Within GFN1-xTB (tight binding), ZrSi3CGe3 (space group P3m1) is found to have a Hill shear modulus of 28.93 GPa, a Young's modulus (Voigt–Reuss–Hill average) of 78.19 GPa, an elastic stiffness coefficient c11 of 144.6 GPa, an elastic stiffness coefficient c12 of 69.43 GPa and an elastic stiffness coefficient c13 of 47.47 GPa.
Within HSE06+D3, orthorhombic Sb2Se3 (space group Pnma) (+4.5% shear strain between [001] and [010]) is found to have a calculated lowest direct band-gap energy E_dir of 1.460 eV, a direction-averaged hole mass m_h (harmonic mean) of 0.643 m_0, a strain energy of 4.073 meV per atom and a shearing stress (τ) of 1.036 GPa. In the lab, unstrained Sb2Se3 (orthorhombic, Pnma) shows a smallest direct gap of 1.17 eV (298 K).
Within PET-MAD-S 1.6 (machine-learned potential), Sc4AgCu2Zn (space group R-3m) is found to have a bulk modulus of 79 GPa.
mercuric tungstate (space group C2/c, no. 15) was studied in DFT (PBEsol), where its heat of formation equals -1.57 eV atom⁻¹. As measured, it has a formation enthalpy of -937 kJ/mol (298 K).
Within TPSS, W₄Fe₅Ge (space group P4/mmm, no. 123) is found to have a magnetic moment of 0.78 Bohr magnetons per atom.
Within SCAN, a sheet of WSSe (remark: doubtful) is found to have a conduction band minimum below the vacuum level of 4.26 eV.
B2 NiMn was studied in WC, where its electronic DOS in a window of about ±0.2 eV centered on the Fermi energy equals 0.780 states/eV per atom, its Fermi-surface average of v_F equals 3.451 10⁵ m/s, its spin polarization P close to the Fermi level equals -64.10 % and its maximum site-projected spin moment equals 3.393 μ_B.
triclinic cupric tungstate (under 3 GPa) was studied in r2SCAN meta-GGA, where its a equals 4.622 Å, its lattice parameter b equals 4.877 Å, its c lattice constant equals 5.791 Å, its calculated density equals 7.975 g cm⁻³, its mean distance to the closest neighbouring atom equals 1.852 Å and its d_min(O–first shell) equals 1.787 Å. In experiments on CuWO4 (P-1) at ambient pressure, the density is 7.5 g/cm³ (298 K). In experiments on CuWO4 (triclinic cuproscheelite, P-1), a = 4.709, b = 5.845, c = 4.884 Å (powder x-ray diffraction, on the paper's own axes).
Zr₂Ti₅C₃N₄ (space group R3m, no. 160) (biaxial ε_∥ = -1.2%, (0001) plane) was studied in r2SCAN meta-GGA, where its a equals 3.074 Å, its c lattice constant equals 53.49 Å, its calculated density equals 5.849 g cm⁻³, its mean distance to the closest neighbouring atom equals 2.157 Å, its d_min(Zr–first shell) equals 2.240 Å and its largest Zr–ligand distance in the first coordination shell equals 2.304 Å.
double perovskite Sr₂CoNbO₆ (space group Fm3̄m, no. 225) was studied in PET-MAD-S 1.6 (machine-learned potential), where its softest optical mode frequency at q = 0 (negative if unstable) equals -33.97 cm^-1.
W2PtAl3 (space group R-3m) was studied in HSEsol+SOC, where its calculated energy gap equals 0.00 eV.
La₃Mg₄Tb (space group P4/mmm, no. 123) was studied in SevenNet-l3i5 (machine-learned potential), where its heat of formation equals -0.11 eV atom⁻¹.
CaPtO3 (space group P6322) was studied in DFT (PBEsol) (remark: doubtful), where its electron effective mass m* equals 1.77 m_0.
Within r2SCAN meta-GGA, PbHg₂ZnS₄ (space group R3m, no. 160) is found to have a volume per atom of 26.3 Å³ per atom.
platinum monoboride (space group I4₁/amd, no. 141) was studied in DFT (PBEsol), where its volume per atom equals 10.7 Å³ per atom. Experiment gives PtB (P63/mmc) a volume of 9.91 Å³/atom (diffraction).
Within PET-OMat-S (machine-learned potential), Ti4HfSiN2 (space group P-6m2) (remark: without LO-TO splitting) is found to have a maximum zone-center phonon frequency (no LO-TO splitting) of 559 cm^-1.